We ran AM05 on tetragonal SrO₂ in I4/mmm and found that its calculated Eg is 2.85 eV. When orthorhombic Ba₂YGaTe₅ in Cmc2₁ is calculated with HSE06, corrected for spin-orbit coupling, the calculated Eg is 0.88 eV. When it is measured, the band gap is 1.08 eV (powder, diffuse reflectance). We ran HSE06+D3 on orthorhombic AlOCl in Pmmn and found that its calculated Eg is 7.59 eV. When perovskite NdGaO₃ is calculated with r²SCAN+rVV10 (remark: 4f levels left out), the calculated Eg is 4.67 eV. Experiment gives it a band gap of 3.8 eV (single crystal). When orthorhombic Cs₂Ba₃(P₂O₇)₂ in P2₁2₁2₁ (geometry optimized with r2SCAN) is calculated with G₀W₀@HSE06, the calculated Eg is 8.45 eV. We ran vdW-DF3-opt2 on triclinic KSbSe₂ in P1̄ and found that its calculated Eg is 1.24 eV. When orthorhombic HgCl₂ in Pnma (based on the r²SCAN-rVV10 crystal structure) is calculated with HSE06 hybrid DFT (remark: it relaxed far from the starting structure), the calculated Eg is 4.13 eV. When HgCl2 (Pnma) is measured, the band gap is 4.4 eV. When cubic perovskite KMnF₃ is calculated with optB88-vdW, the calculated Eg is 2.49 eV. We ran LC-ωPBE on orthorhombic SmScO₃ in Pnma (geometry optimized with r2SCAN) (remark: 4f levels left out) and found that its calculated Eg is 11.81 eV. As measured, SmScO3 (Pnma) has an optical gap of 5.55 eV (from extrapolating the direct absorption edge, at an unstated temperature, by spectroscopic ellipsometry, on a film). When Ba3P3O10Cl in Pca21 (on the r2SCAN structure) is calculated with G₀W₀@r²SCAN, plus r²SCAN's shift by spin-orbit coupling, the calculated Eg is 8.42 eV. We ran r²SCANh on monoclinic Li₂In₂GeSe₆ in Cc and found that its calculated Eg is 2.25 eV. Experimentally, Li2In2GeSe6 (Cc) has a band gap of 2.3 eV (powder). We ran r²SCANh on orthorhombic Sr(OH)₂ in Pnma and found that its calculated Eg is 5.68 eV. When Tl2TeI6 in P21/c is calculated with MS2, the calculated Eg is 1.81 eV. As measured, it has an optical gap of 1.47 eV (optical). We ran HSE06 hybrid DFT on rhombohedral InF₃ in R3̄c (geometry optimized with r2SCAN) and found that its calculated Eg is 6.44 eV. As measured, it has a band gap of 8.2 eV. We ran HSE06 hybrid DFT on monazite-type SrSeO₄ and found that its calculated Eg is 6.07 eV. We ran r²SCAN+D3 on wolframite NiWO₄ and found that its calculated Eg is 2.16 eV. When it is measured, the band gap is 2.97 eV (wolframite). When trigonal Cs₃Bi₂Br₉ in P3̄m1 (based on the r²SCAN-rVV10 crystal structure) is calculated with DD-r²SCANH with spin-orbit coupling, the calculated Eg is 3.07 eV. Experimentally, it has an optical gap of 2.84 eV (at the exciton peak, at room temperature, by spectroscopic ellipsometry, on a single crystal). When corundum-type Mg₄Ta₂O₉ in P3̄c1 (geometry optimized with r2SCAN) is calculated with HSE06 with spin-orbit coupling, the calculated Eg is 5.92 eV. When hexagonal P₄O₁₀ is calculated with B3LYP, the calculated Eg is 7.96 eV. As measured, P4O10 (amorphous) has an optical gap of 8.6 eV (UV absorption edge). When tetragonal CsAg₅Te₃ in P4₂/mnm (based on the r²SCAN-rVV10 crystal structure) is calculated with PBE0, the calculated Eg is 1.15 eV. We ran B3LYP on La4InSbS9 in P41212 (on the r2SCAN structure) and found that its calculated Eg is 3.62 eV. When it is measured, the optical gap is 2.07 eV. We ran HSE06 with spin-orbit coupling on trigonal BiTeI in P3m1 (based on the r²SCAN-rVV10 crystal structure) and found that its calculated Eg is 0.44 eV. Measurements on it find an optical gap of 0.45 eV (295 K, indirect edge, includes energy of participating phonon, absorption edge). We ran HSE06 hybrid DFT on CaTa4O11 in P6322 (on the r2SCAN structure) and found that its calculated Eg is 5.15 eV. Measurements on it find a band gap of 4.5 eV (optical transmission). When orthorhombic Tl₂Cu₂SnS₄ in Ibam is calculated with HSEsol, the calculated Eg is 0.98 eV. As measured, it has a band gap of 1.4 eV (powder). We ran HSE06+D3 on RhSi in P21/c and found that its calculated Eg is 0.00 eV. We ran DD-r²SCANH with spin-orbit coupling on tetragonal CsInCl₃ in I4/m (based on the r²SCAN-rVV10 crystal structure) and found that its calculated Eg is 3.57 eV. In the lab, it shows an optical gap of 3.0 eV (charge-ordered distorted double perovskite, 300 K, optical absorbance). When monoclinic Bi₂CdS₄ in C2/m is calculated with B3LYP, the calculated Eg is 2.68 eV. We ran HSE06+D3 on cubic La₂Zr₂O₇ in Fd3̄m and found that its calculated Eg is 5.65 eV. We ran an optimally tuned hybrid on half-Heusler DyNiSb (geometry optimized with r2SCAN) (remark: 4f levels left out) and found that its calculated Eg is 0.48 eV. In the lab, it shows a band gap of 0.13 eV (quoted experiment). We ran LAK on monoclinic Pb₇O₄(BO₃)Br₃ in C2/c and found that its calculated Eg is 2.43 eV. We ran HSEsol on monoclinic WO2 in P21/c and found that its calculated Eg is 0.00 eV. We ran LC-ωPBE on rhombohedral Bi₂Te₃ in R3̄m (based on the r²SCAN-rVV10 crystal structure) and found that its calculated Eg is 4.45 eV. In experiments on it, the band gap is 0.13 eV (rhombohedral tetradymite, earlier experiments).